{"formula": "cubic ordered ZnS0.25Se0.75", "sg": "#215", "case": "at p = 6 GPa", "xc": "mBJ", "computed band gap Eg [eV]": 3.2}
{"formula": "Na2ScPS4", "sg": "P2/m", "xc": "RS-DDH", "computed band gap Eg [eV]": 1.8}
{"formula": "tetragonal ordered Ga0.8Al0.2As", "sg": "#82", "observed": "Ga0.8Al0.2As (alloy, F-43m): band gap = 1.7 eV (film, host layers of quantum well solar cell)", "xc": "HISS", "computed band gap Eg [eV]": 2.2}
{"formula": "wurtzite ZnTe", "case": "(0001) in-plane biaxial strain of -1.2%", "observed": "ZnTe (P63mc): band gap = 2.3 eV (nanostructure, micro-photoluminescence of single nanowires at room temperature)", "xc": "HSE06 hybrid DFT", "computed band gap Eg [eV]": 2.3}